First-principles data

Compound	Symmetry	Case	Functional	Remark	Result	observed
Pt<sub>3</sub>S (platinum sulfide)	Cmcm	-	PBEsol	without LO-TO splitting	ω<sub>max</sub>(Γ) 384 cm^-1	-
SrK<sub>2</sub>GeCl<sub>6</sub>	R3	-	r²SCAN	doubtful	harmonic average of the effective mass of holes over crystal directions 1.434 mₑ	-
Li2BaSe2	P-3m1	-	PBEsol	-	volume per atom 24.8 Å³ per atom	-
ordered Ba<sub>2</sub>SnSe<sub>0.5</sub>S<sub>3.5</sub>	P1	-	r²SCAN	-	min. optical phonon freq. at Γ (imag. as negative) 47.40 cm^-1; direction-averaged n(0) 2.147	-
2H-WSe2	P63/mmc	-	r²SCAN+D3(BJ)	without LO-TO splitting	ω<sub>max</sub>(Γ) 311 cm^-1	highest zone-centre phonon = 310 cm⁻¹ (resonant Raman scattering)
Al<sub>5</sub>P<sub>2</sub>AsN<sub>2</sub>	I-4m2	-	PBEsol	-	B<sub>0</sub> 115 GPa	-
CaPt<sub>2</sub>GaGe (calcium platinum gallium germanide)	I4mm	-	PBEsol	-	bulk resistivity × MFP, c direction 15.93 10⁻¹⁶ Ω m²	-
Ca<sub>2</sub>Al<sub>2</sub>Se<sub>5</sub> (calcium aluminum selenide)	P-3m1	(0001) biaxial strain, ε = +0.5%	rVV10	-	calculated bandgap energy 0.50 eV	-
HfSe<sub>2</sub>I<sub>2</sub>	C2/m	-	MACE-MPA-0+D3(BJ) (machine-learned potential)	-	volume per atom 30.7 Å³ per atom	-
CdBeZn2S4	P3m1	+6.75% shear strain between [1-100] and [0001]	r²SCAN	-	⟨d<sub>NN</sub>⟩ 2.271 Å; shortest Zn–neighbor distance in the first coordination shell 2.310 Å; maximum first-shell Zn–neighbour separation r<sub>max</sub> 2.341 Å	-
SiSSe	P2<sub>1</sub>/c	-	BEEF-vdW	-	enthalpy of formation -0.58 eV per atom	-
ScZrV<sub>2</sub>As<sub>2</sub> (scandium zirconium vanadium arsenide)	I4mm	-	r²SCAN	-	volume per atom 16.5 Å³ per atom	-
LaZn5P	P4/mmm	on the lattice of LaPd5P	HSE06	-	calculated bandgap energy 0.00 eV	-
MgBi<sub>2</sub>Te<sub>4</sub> (magnesium bismuth telluride)	R-3m	[0001], [1-100] shear strain component = +3.6%	HSE06+D3(BJ)	without LO-TO splitting	ω<sub>max</sub>(Γ) 243 cm^-1	-
Mg<sub>2</sub>VN<sub>3</sub> (magnesium vanadium nitride)	C2/c	-	PBEsol	-	enthalpy of formation -1.01 eV per atom	-
K2SeS	P63mc	-	PBEsol	-	volume per atom 31.0 Å³ per atom	-